Simulation summary

Formula & Symmetry & Case & Method & Result & measured \\
\hline
trigonal Cd$_3$HgS$_2$Te$_2$ & P3m1, No. 156 & under an applied pressure of 6 GPa & HSE06 & computed minimum direct band gap 0.603 eV & - \\
tetragonal lithium orthoniobate (Li$_3$NbO$_4$) & I4/mmm, No. 139 & under an applied pressure of 3 GPa & r²SCAN & computed minimum direct band gap 1.633 eV & - \\
Li2Ba2ZrS5 & C2/m & +0.5% biaxial strain in the (001) plane & evGW0@r2SCAN & computed minimum direct band gap 2.816 eV & - \\
triclinic Ag$_4$TeS$_7$ & P1, No. 1 & - & r²SCAN & computed minimum direct band gap 1.638 eV & - \\
monoclinic Sr$_2$SbSnP & P2$_1$/m, No. 11 & - & HSE06 & computed minimum direct band gap 1.218 eV & - \\
orthorhombic InGa$_2$AlSb$_4$ & Amm2, No. 38 & (100) biaxial strain, ε = -2% & HSE06 & computed minimum direct band gap 0.787 eV; E$_{strain}$ 8.831 meV/atom; average in-plane normal stress (+ tensile, − compressive) -2.342 GPa & - \\
monoclinic Sn$_2$PtS$_4$Se$_2$ & C2/m, No. 12 & ε$_{biax}$ = +1% in the (100) plane, all other strains zero & r2SCAN+D3(BJ) & computed minimum direct band gap 1.403 eV & - \\
orthorhombic Mg$_3$SSe$_2$ & Immm, No. 71 & - & DD-RSH-CAM & computed minimum direct band gap 3.183 eV & - \\
tetragonal Pb$_2$ClF$_5$ & I4mm, No. 107 & - & PBEsol & computed minimum direct band gap 2.217 eV & - \\
orthorhombic Na$_4$InI$_5$ & Immm, No. 71 & constrained to the Na$_4$AgI$_5$ lattice & B3PW91 & computed minimum direct band gap 3.195 eV & - \\
tetragonal RbTl$_2$NbSe$_4$ & I$\bar{4}$2m, No. 121 & under an applied pressure of 1 GPa & HSE06 & computed minimum direct band gap 2.700 eV & - \\
tetragonal Ga$_5$P$_4$Sb & I$\bar{4}$m2, No. 119 & - & evGW0@r2SCAN & computed minimum direct band gap 1.635 eV & - \\
Ga2BP3 & Cmc21 & -0.75% uniaxial strain along [010] & HSE06 & computed minimum direct band gap 2.319 eV & - \\
AuLaO2 & R-3m & on the lattice of AgLaO2 & MS2 & computed minimum direct band gap 2.933 eV & - \\
rhombohedral Zn$_5$S$_4$Te & R3m, No. 160 & - & GW (G₀W₀@r2SCAN) & computed minimum direct band gap 1.414 eV & - \\
MgHg3Se4 & P-43m & - & MGGAC & computed minimum direct band gap 1.054 eV & - \\
rhombohedral KTlBa$_2$Br$_6$ & R3, No. 146 & - & LAK & computed minimum direct band gap 4.581 eV & - \\
MgCuP & F-43m & - & OFR2 & computed minimum direct band gap 0.989 eV & - \\
orthorhombic GaAl$_2$N$_3$ & Imm2, No. 44 & - & HSE06 & computed minimum direct band gap 4.638 eV & GaAl2N3 (alloy, P63mc): band gap = 4.87 eV (film, optical transmittance and reflectance) \\
CaSc2SnO6 & R3 & - & DD-r2SCANH & computed minimum direct band gap 6.557 eV & - \\
corundum-type gallium oxide & - & (10$\bar{1}$0) biaxial strain, ε = +2% & HSEsol & computed minimum direct band gap 4.325 eV & unstrained Ga2O3 (α (corundum), R-3c): smallest direct gap = 5.3 eV \\
ferroelectric lithium niobate & R3c, No. 161 & -1.2% [0001] uniaxial strain & QSGW & computed minimum direct band gap 6.315 eV & unstrained LiNbO3 (R3c): smallest direct gap = 3.9 eV (single crystal, 298 K, direct transition) \\
orthorhombic RbLiBr$_2$ & Immm, No. 71 & - & PBEsol & computed minimum direct band gap 4.149 eV & - \\
SrZrSO6 & P312 & - & HSE06 & computed minimum direct band gap 3.997 eV & - \\